When Zn4S3Se (Pm, No. 6) is calculated with PBEsol, the mean electron mass is 0.15 m_e.
When Mo3WS8 (Pmm2, No. 25) (+3% biaxial strain parallel to (010), zero out-of-plane strain) is calculated with optB86b-vdW, the mean electron mass is 0.59 m_e.
We ran PBEsol on Pt3Cs2S2Se2 (Fmm2, No. 42) (-2% isotropic strain within the (001) plane) (remark: doubtful) and found that its mean electron mass is 0.95 m_e.
We ran PBE on Zn2SnMgO4 (P-42m, No. 111) (pressure: 12 GPa) and found that its mean electron mass is 0.40 m_e.
When zinc silicon nitride (P3m1, No. 156) is calculated with PBEsol, the mean electron mass is 0.26 m_e.
When GeSi9 (R3m, No. 160) (+3% biaxial strain parallel to (0001), zero out-of-plane strain) is calculated with GFN1-xTB (tight binding), the mean electron mass is 0.38 m_e.
When Ca6As2Cl3Br3 (Pmmm, No. 47) is calculated with PBEsol, the mean electron mass is 0.38 m_e.
We ran r2SCAN+D3(BJ)-ATM on hexagonal gallium nitride (-0.75% isotropic strain within the (0001) plane) and found that its mean electron mass is 0.19 m_e. Measurements on unstrained GaN (wurtzite, P63mc) find an electron mass of 0.2 m_e.